Simulation summary

α-CsCrCl3 (P63/mmc), spins ferromagnetic by DFT (PBEsol) (remark: doubtful: it includes the strain energy of another functional's geometry) -> formation energy per atom -1.42 eV atom⁻¹
Zn3Ag3AsP2 (P-6) by DFT (PBE) (remark: doubtful: it includes the strain energy of another functional's geometry) -> formation energy per atom 0.17 eV atom⁻¹
Mo$_4$STe$_7$ (No. 8) by rev-vdW-DF2 -> formation energy per atom -0.33 eV atom⁻¹
GaAlNP (No. 160) by r2SCAN meta-GGA -> formation energy per atom -0.60 eV atom⁻¹
In2NCl (R3m) by PET-OMAD-S+D3(BJ) (machine-learned potential) -> formation energy per atom -0.17 eV atom⁻¹
ReNi$_4$ (No. 87) by DFT (PBE) (remark: doubtful: it includes the strain energy of another functional's geometry) -> formation energy per atom -0.05 eV atom⁻¹
BiIn$_2$GaSe$_6$ (No. 146) by BLYP (remark: doubtful: it includes the strain energy of another functional's geometry) -> formation energy per atom -0.34 eV atom⁻¹
TiMoCSi (No. 160) by r2SCAN meta-GGA -> formation energy per atom -0.44 eV atom⁻¹
Si5Ge11 (P3m1) by WC (remark: doubtful: it includes the strain energy of another functional's geometry) -> formation energy per atom 0.03 eV atom⁻¹
TaNbC2 (P4/mmm) by PET-OMat-S (machine-learned potential) -> formation energy per atom -0.58 eV atom⁻¹
monoclinic sodium hydroxide by DFT (PBEsol) -> formation energy per atom -1.36 eV atom⁻¹; vs experiment: NaOH (rhombic, Cmcm): formation enthalpy -425 kJ/mol (298 K)
SiGe (No. 194) by DFT-LDA -> formation energy per atom 0.29 eV atom⁻¹
CSiO4 (F222) by DFT (PBE) -> formation energy per atom -1.73 eV atom⁻¹
SnZnO2 (P4mm) by DFT (PBEsol) (remark: doubtful: it includes the strain energy of another functional's geometry) -> formation energy per atom -1.19 eV atom⁻¹
MnFe$_2$Ni$_2$ (No. 123) by PET-OMat-S (machine-learned potential) -> formation energy per atom -0.02 eV atom⁻¹
LiTaO$_3$ (lithium tantalate) (No. 15) by revPBE -> formation energy per atom -2.52 eV atom⁻¹; vs experiment: LiTaO3 (rhombohedral, R3c): formation enthalpy -1416 kJ/mol (powder, 298 K, oxide melt solution calorimetry with thermochemical cycle)
LuOBiS$_2$ (No. 129) by r²SCAN+D3(BJ) -> formation energy per atom -1.94 eV atom⁻¹
Mo$_2$SeTe$_3$ (No. 187) by rev-vdW-DF2 -> formation energy per atom -0.34 eV atom⁻¹
HfZrSiGeO$_8$ (No. 119) by DFT (PBEsol) -> formation energy per atom -2.95 eV atom⁻¹
ZrNb$_4$N$_5$ (No. 139) by PET-OMat-S (machine-learned potential) -> formation energy per atom -1.14 eV atom⁻¹
hexagonal lithium zinc antimonide (No. 186) by DFT (PBEsol) -> formation energy per atom -0.37 eV atom⁻¹
Sc$_2$Zn$_2$CP$_2$ (No. 187) by DFT (PBE) -> formation energy per atom -0.53 eV atom⁻¹
ZrWO$_5$ (No. 6) by rSCAN (remark: doubtful: it includes the strain energy of another functional's geometry) -> formation energy per atom -2.83 eV atom⁻¹
ScTaIn$_2$As$_2$ (No. 22) by PBE+SOC (remark: doubtful: it includes the strain energy of another functional's geometry) -> formation energy per atom -0.16 eV atom⁻¹
Nb$_2$CSi (No. 166) by DFT (PBE) -> formation energy per atom -0.45 eV atom⁻¹
AgIn$_2$N (No. 123) by DFT (PBEsol) -> formation energy per atom 0.71 eV atom⁻¹
HfVN$_2$ (No. 123) by DFT (PBE) (remark: doubtful: it includes the strain energy of another functional's geometry) -> formation energy per atom -1.22 eV atom⁻¹
rock-salt lanthanum monosulfide (No. 225) by DFT (PBEsol) -> formation energy per atom -2.24 eV atom⁻¹; vs experiment: formation enthalpy -2.36 eV/atom (298 K, thermochemical tables)
MgCdSSe (No. 160) by PET-OMAD-S (machine-learned potential) -> formation energy per atom -0.92 eV atom⁻¹
Sc$_2$Ru$_3$Co$_3$C$_2$ (No. 115) by DFT (PBE) -> formation energy per atom -0.30 eV atom⁻¹
BaAs$_2$ (No. 191) by r2SCAN meta-GGA -> formation energy per atom -0.89 eV atom⁻¹
rhombohedral CsNaCl2 (R-3m, rhombohedral) by r2SCAN meta-GGA -> formation energy per atom -2.11 eV atom⁻¹